- Ag₂HgI₄ [I4̄2m], Zn_Hg, 1 in 8: GFN1-xTB (tight binding) calculated maximum bandgap in the neighbourhood of the Fermi energy 3.230 eV, calculated E_gap (HOMO-LUMO) 3.230 eV; vs experiment: Ag2HgI4 (I-4): band gap = 2.45 eV (nanostructure, diffuse reflectance)
- NaSr₃RuO₆ [R3̄c], Rh_Ru, 1 in 4: HSE06 hybrid DFT (remark: not the ground state; doubtful) calculated maximum bandgap in the neighbourhood of the Fermi energy 1.353 eV
- ordered W₀.₇₅Mo₀.₂₅S₀.₅Te₁.₅ [Pmm2], S_Mo⁰, 48-atom cell: DSH calculated maximum bandgap in the neighbourhood of the Fermi energy 0.318 eV, calculated E_gap (HOMO-LUMO) 0.318 eV
- RbSO₄F [P1̄], P_S, 16.7% P: HSE06 hybrid DFT calculated maximum bandgap in the neighbourhood of the Fermi energy 3.493 eV, calculated E_gap (HOMO-LUMO) 2.286 eV, net μ_spin per cell 1 μB, maximum local spin moment 0.419 μB
- MnSb₂S₄ [P1̄], P_S (site 4 of 4), 1 in 16: HSE06 hybrid DFT (remark: not the ground state) calculated maximum bandgap in the neighbourhood of the Fermi energy 0.624 eV, calculated E_gap (HOMO-LUMO) 0.000 eV, net μ_spin per cell 19 μB, maximum local spin moment 4.476 μB; vs experiment: undoped MnSb2S4 (phase not stated): band gap = 1.0 eV (600 to 750 K, thermal gap, electrical conductivity)
- β1-K₂ThF₆, O_F (10-fold site), 16.7% O: TASK calculated maximum bandgap in the neighbourhood of the Fermi energy 4.260 eV, calculated E_gap (HOMO-LUMO) 2.342 eV
- CsO [Cmce], P substituting for O, 1 in 16: HSE06 hybrid DFT calculated maximum bandgap in the neighbourhood of the Fermi energy 1.381 eV, calculated E_gap (HOMO-LUMO) 1.381 eV, net μ_spin per cell 1 μB, maximum local spin moment 0.167 μB
- ordered Sc₀.₆₂₅In₀.₂₅Ga₀.₁₂₅N [Cm], C_N (site 7 of 8), 1 in 32: DFT (PBEsol) calculated maximum bandgap in the neighbourhood of the Fermi energy 1.084 eV, calculated E_gap (HOMO-LUMO) 0.000 eV
- PtSi₃As₂ [P1], Pd_Pt (site 2 of 2), 1 in 6: GW (G0W0 from r2SCAN) calculated maximum bandgap in the neighbourhood of the Fermi energy 0.812 eV, calculated E_gap (HOMO-LUMO) 0.812 eV
- MgZnHfO₄ [Imma], Zn_Mg⁰, 28-atom cell: r2SCAN+D3(BJ) calculated maximum bandgap in the neighbourhood of the Fermi energy 3.392 eV, calculated E_gap (HOMO-LUMO) 3.392 eV
- orthorhombic InS, Cr_In, 1 in 16: DFT (PBEsol) (remark: doubtful) calculated maximum bandgap in the neighbourhood of the Fermi energy 0.315 eV, calculated E_gap (HOMO-LUMO) 0.315 eV; vs experiment: undoped InS (orthorhombic, Pnnm): band gap = 1.9 eV
- Cd₉Hg₆Te₂Se₁₃ [Cm], far pair: HSEsol calculated maximum bandgap in the neighbourhood of the Fermi energy 0.610 eV, calculated E_gap (HOMO-LUMO) 0.610 eV
- SrB₄O₇ [Pmn2₁], F_O (site 3 of 4), 1 in 28: MS0 calculated maximum bandgap in the neighbourhood of the Fermi energy 4.544 eV, calculated E_gap (HOMO-LUMO) 2.493 eV; vs experiment: undoped SrB4O7 (orthorhombic Pmn21): optical gap = 10.33 eV (optical absorption edge)
- hexagonal LaH₃O₃, Hᵢ⁰, 28-atom cell: r2SCANh calculated maximum bandgap in the neighbourhood of the Fermi energy 3.670 eV, calculated E_gap (HOMO-LUMO) 1.050 eV, net μ_spin per cell 1 μB, maximum local spin moment 0.031 μB
- BaCa₂Br₆ [P3̄1m], V_Br⁰, 27-atom cell: HSE06 hybrid DFT calculated maximum bandgap in the neighbourhood of the Fermi energy 3.871 eV, calculated E_gap (HOMO-LUMO) 1.007 eV, net μ_spin per cell 1 μB, maximum local spin moment 0.064 μB
- Ba₃Sr₃As₄P₂ [P6̄2m]: HSE06 hybrid DFT calculated maximum bandgap in the neighbourhood of the Fermi energy 0.971 eV, calculated E_gap (HOMO-LUMO) 0.971 eV